compound & symmetry & system & method & remark & calculated electronic band gap [eV] & expt. \\
\hline
Ta2Co6B & Fm-3m & spins ferromagnetic & WC & - & 0.00 & - \\
trigonal UBi$_{2}$O$_{6}$ & P$\bar{3}$m1, No. 164 & (0001) biaxial strain, ε$_{∥}$ = +3%, ε$_{⊥}$ = 0 & DFT-r2SCAN & - & 1.77 & - \\
tetragonal Cd$_{5}$S$_{4}$Se & I4/m, No. 87 & +1% strain applied along the [001] axis & HSE03 & - & 0.77 & - \\
triclinic Cu$_{4}$Hg$_{2}$SiGeS$_{4}$Se$_{4}$ & P1, No. 1 & -1.6% isotropic strain within the (010) plane & DFT-PBEsol & doubtful: the gap is so narrow that the bands may be crossed or inverted & 0.04 & - \\
trigonal Lu$_{3}$Cu$_{3}$SeS$_{5}$ & P31m, No. 157 & shear strain of +4.5% between the [1$\bar{1}$00] and [11$\bar{2}$0] directions & DSH & - & 2.80 & - \\
rhombohedral HfSTe & R$\bar{3}$m, No. 166 & - & DFT-HSE06 & - & 0.31 & - \\
CrIr3 & P63/mmc & - & PBEsol+DMFT & - & 0.00 & - \\
rhombohedral Ga$_{2}$AlB$_{2}$N$_{5}$ & R3m, No. 160 & - & DFT-r2SCAN & - & 3.00 & - \\
orthorhombic Pb$_{2}$CdSnS$_{4}$ & Imm2, No. 44 & - & EV93 & - & 0.00 & - \\
NiMn2S4 & C2/m & - & WC & not the ground state & 0.00 & - \\
orthorhombic Ce$_{2}$N$_{2}$Cl$_{5}$ & Cmmm, No. 65 & at 3 gigapascals & DFT-PBEsol & - & 0.00 & - \\
CdHgZn2S4 & I-42m & - & DSH & - & 2.31 & - \\
87R-silicon carbide & - & +1.2% isotropic strain within the (11$\bar{2}$0) plane & r²SCAN+D3(BJ) & - & 2.22 & unstrained SiC (6H): band gap = 3.02 eV (below 5 K) \\
tetragonal La$_{4}$BiS$_{7}$ & P$\bar{4}$m2, No. 115 & at 4 gigapascals & OFR2 & - & 0.00 & - \\
Au2InBi & P4/mmm & - & DFT-HSE06 & - & 0.00 & - \\
tetragonal cobalt niobate (CoNb$_{2}$O$_{6}$) & P4$_{2}$/mnm, No. 136 & - & HSE12 & - & 3.77 & - \\
tetragonal titanium dioxide (TiO$_{2}$) & P4$_{2}$/mnm, No. 136 & in the NbO$_{2}$ lattice & LAK & - & 2.53 & unstrained TiO2 (rutile, P42/mnm): band gap = 3.05 eV \\
tetragonal MnNi$_{5}$Ga$_{4}$ & P4/mmm, No. 123 & - & HSEsol & - & 0.00 & - \\
TiP & Fm-3m & - & PBEsol+DMFT & - & 0.00 & - \\
monoclinic Zr$_{3}$TaC$_{2}$ & C2/m, No. 12 & - & HSEsol+SOC & - & 0.00 & - \\
monoclinic Ti$_{4}$PdPtNi$_{2}$Si$_{4}$ & Pm, No. 6 & in the Hf$_{4}$PdPtNi$_{2}$Si$_{4}$ lattice & AM05 & - & 0.62 & - \\
epsilon-tricobalt nitride & - & +1.6% isotropic strain within the (10$\bar{1}$0) plane & DFT-r2SCAN & - & 0.00 & - \\
Mg2Sc6O & Fm-3m & -3% biaxial strain in the (110) plane & DFT-HSE06 & - & 0.00 & - \\
orthorhombic BaZr$_{4}$O$_{9}$ & Pmmn, No. 59 & - & DFT-HSE06 & - & 6.03 & - \\